{"formula": "TlNbF8", "sg": "Amm2, orthorhombic", "xc": "SCAN+rVV10", "average volume per atom [Å3/atom]": 13}
{"formula": "Ag6SbNbS8", "sg": "P-4m2, tetragonal", "xc": "BEEF-vdW", "average volume per atom [Å3/atom]": 32}
{"formula": "IrRu6", "sg": "R-3m, rhombohedral", "xc": "DFT (r2SCAN)", "ρ_calc [g/cm3]": 13.88, "average nearest-neighbor distance ⟨dNN⟩ [Å]": 2.666, "lattice parameter a [Å]": 2.682, "c-axis length [Å]": 46.01, "average Ru-site bond length (12 nearest neighbors) [Å]": 2.680}
{"formula": "TlTe", "sg": "I4/mcm, tetragonal", "xc": "DFT (r2SCAN)", "minimum optical phonon frequency ω_min at the Γ point (imaginary modes negative) [1/cm]": 15.33}
{"formula": "Ti3Mo", "sg": "Imma, orthorhombic", "xc": "EAM (force field)", "remark": "doubtful: it relaxed to a cell whose proportions differ from the given one's by over 8%", "Hill-averaged shear modulus GH [GPa]": 52.26, "Hill-averaged Young's modulus [GPa]": 139.0, "ΔE (vs. Immm phase) [meV per atom]": 2.60, "Poisson's ratio (Hill)": 0.330, "longitudinal sound speed in the polycrystalline material [km s⁻¹]": 5.946, "shear sound speed (polycrystalline) [km s⁻¹]": 2.996}
{"formula": "FePd2PtNi4", "sg": "Pmmm, orthorhombic", "xc": "optB86b-vdW", "calculated band gap Eg [eV]": 0.0}
{"formula": "Ti2Al7", "sg": "Fmmm", "xc": "DFT-PBEsol", "electronic DOS in a window of about ±0.2 eV centered on the Fermi energy [states/eV per atom]": 0.519, "Hill-averaged shear modulus GH [GPa]": 56.67, "Hill-averaged Young's modulus [GPa]": 143.9, "Poisson's ratio (Hill)": 0.270, "longitudinal sound speed in the polycrystalline material [km s⁻¹]": 7.363, "shear sound speed (polycrystalline) [km s⁻¹]": 4.136}
{"formula": "Li2HgSiSSe3", "sg": "Cm, monoclinic", "case": "Cm ordering, 50% unlike pairs", "xc": "vdW-DF2", "remark": "doubtful: it includes the strain energy of another functional's geometry", "relative energy taking the Cm atomic ordering with 67% unlike-species pairs as zero [meV per atom]": 15.47}
{"formula": "Fe3Rh", "sg": "Fm-3m, cubic", "xc": "SevenNet-l3i5 (machine-learned potential)", "Hill-averaged shear modulus GH [GPa]": 19.54, "Hill-averaged Young's modulus [GPa]": 56.67, "elastic stiffness coefficient c11 [GPa]": 192.5, "elastic stiffness coefficient c12 [GPa]": 188.2, "elastic stiffness coefficient c44 [GPa]": 55.23, "Poisson's ratio (Hill)": 0.450}
{"formula": "PdPbF6", "sg": "R-3m, rhombohedral", "xc": "DFT (r2SCAN)", "elastic stiffness coefficient c33 [GPa]": 151.0, "elastic stiffness coefficient c44 [GPa]": 25.58, "Poisson's ratio (Hill)": 0.358, "longitudinal sound speed in the polycrystalline material [km s⁻¹]": 3.872, "shear sound speed (polycrystalline) [km s⁻¹]": 1.820, "θD from the mean sound velocity [K]": 257.2}
{"formula": "W3Co2Al3", "sg": "P-62m", "case": "+2.4% biaxial strain in the (11-20) plane, other dimensions held", "xc": "EAM (force field)", "remark": "doubtful: the cells may differ in a second way, such as a distortion that only some of them made, so their differences needn't come from the stated change", "strain energy Es [meV per atom]": -54.18, "mean in-plane normal stress in the tension-positive convention [GPa]": 8.242}
{"formula": "Zr2Au4Mg3", "sg": "P-3m1, trigonal", "xc": "PET-MAD-S 1.6 (machine-learned potential)", "remark": "without LO-TO splitting", "top zone-centre optical mode [1/cm]": 268}
{"formula": "Cs2KPb2Cl8", "sg": "P-1, triclinic", "xc": "PET-MAD-S 1.6 (machine-learned potential)", "heat of formation [eV/atom]": -1.7}
{"formula": "ScLuZr6", "sg": "P-6m2, hexagonal", "xc": "PET-OMat-S (machine-learned potential)", "remark": "without LO-TO splitting", "top zone-centre optical mode [1/cm]": 182}
{"formula": "SrMgSCl2", "sg": "P2/m, monoclinic", "xc": "rev-vdW-DF2", "average electron effective mass [m0]": 0.32}
{"formula": "rutile GeO2", "case": "-0.5% strain applied along the [100] axis", "experiment": "unstrained GeO2 (rutile, P42/mnm): band gap = 4.68 eV", "xc": "DFT-PBEsol", "calculated band gap Eg [eV]": 1.6}
{"formula": "Ga2Al2NP3", "sg": "Cm", "xc": "DFT-PBEsol", "remark": "doubtful: the gap is so narrow that the bands may be inverted", "average electron effective mass [m0]": 0.33}
{"formula": "GaScAl2N4", "sg": "I-4m2", "xc": "TPSS", "calculated Eg^dir [eV]": 1.874}
{"formula": "In4Al3Sb4As3", "sg": "Imm2, orthorhombic", "xc": "DFT-PBEsol", "remark": "doubtful: the gap is so narrow that the bands may be inverted", "average electron effective mass [m0]": 0.03}
{"formula": "MgMnSe2", "sg": "P-4m2, tetragonal", "xc": "PET-OMat-S (machine-learned potential)", "minimum optical phonon frequency ω_min at the Γ point (imaginary modes negative) [1/cm]": 67.35}
{"formula": "PtPd2Cu6", "sg": "C2/m, monoclinic", "xc": "EAM (force field)", "Hill-averaged shear modulus GH [GPa]": 38.99, "Hill-averaged Young's modulus [GPa]": 106.1, "Poisson's ratio (Hill)": 0.360, "longitudinal sound speed in the polycrystalline material [km s⁻¹]": 3.928, "shear sound speed (polycrystalline) [km s⁻¹]": 1.836, "θD from the mean sound velocity [K]": 264.5}
{"formula": "Mn2CoAl", "sg": "F-43m, cubic", "experiment": "a = 5.798 Å (polycrystal, powder X-ray diffraction)", "xc": "DFT (r2SCAN)", "lattice parameter a [Å]": 5.907, "ρ_calc [g/cm3]": 6.311, "average nearest-neighbor distance ⟨dNN⟩ [Å]": 2.558, "shortest Al–neighbor distance in the first coordination shell [Å]": 2.558, "longest Al–neighbour distance in the first coordination sphere [Å]": 2.558}
{"formula": "cubic KCdF3", "sg": "Pm-3m, cubic", "case": "with the lattice vectors of RbCdF3", "experiment": "unstrained KCdF3 (Pnma): refractive index = 1.46 (at 589 nm)", "xc": "hybrid DFT (HSE06)", "threshold energy for strong absorption (10 per micrometer) [eV]": 6.984, "R at 589 nm [%]": 2.824, "589 nm refractive index": 1.404, "optical extinction coefficient at a wavelength of 589 nm": 0.000, "193 nm refractive index": 1.572, "optical extinction coefficient at a wavelength of 193 nm": 0.000}
{"formula": "CsRbOsO4", "sg": "I-4", "xc": "DFT-PBEsol", "elastic stiffness coefficient c33 [GPa]": 18.61, "elastic stiffness coefficient c44 [GPa]": 2.01, "Poisson's ratio (Hill)": 0.400, "longitudinal sound speed in the polycrystalline material [km s⁻¹]": 2.156, "shear sound speed (polycrystalline) [km s⁻¹]": 0.882, "θD from the mean sound velocity [K]": 99.90}
{"formula": "V3S2Te4", "sg": "P3m1, trigonal", "xc": "r²SCAN+rVV10", "electronic DOS in a window of about ±0.2 eV centered on the Fermi energy [states/eV per atom]": 0.314, "spin polarization P close to the Fermi level [%]": 18.24, "largest local spin magnetic moment μ_spin [Bohr magnetons]": 1.349}
{"formula": "CsAg2TlSe2", "sg": "P-3m1, trigonal", "xc": "DFT-PBEsol", "bulk modulus B [GPa]": 37}
{"formula": "ordered SnSe0.5Te0.5", "case": "free-standing 2D crystal", "xc": "hybrid DFT (HSE06)", "E_vac − E_VBM [eV]": 4.2}
{"formula": "AgAlO2", "sg": "I-42d, tetragonal", "experiment": "AgAlO2 (P63/mmc): volume = 11.09 Å³/atom (diffraction)", "xc": "DFT (r2SCAN)", "average volume per atom [Å3/atom]": 13}
{"formula": "Ru9Pt", "sg": "P-6m2", "xc": "BLYP", "electronic DOS in a window of about ±0.2 eV centered on the Fermi energy [states/eV per atom]": 0.879}
{"formula": "WTiO4", "sg": "I41md, tetragonal", "case": "(001) biaxial strain, ε = +1.6%", "xc": "DFT-PBEsol", "calculated band gap Eg [eV]": 0.0}
{"formula": "Zr5Ge", "sg": "P-62m, hexagonal", "xc": "hybrid DFT (HSE06)", "calculated band gap Eg [eV]": 0.0}
{"formula": "AuBiO2", "sg": "P63/mmc, hexagonal", "xc": "DFT-PBEsol", "193 nm refractive index": 1.667, "optical extinction coefficient at a wavelength of 193 nm": 1.804, "long-wavelength index of refraction (isotropic average)": 2.639}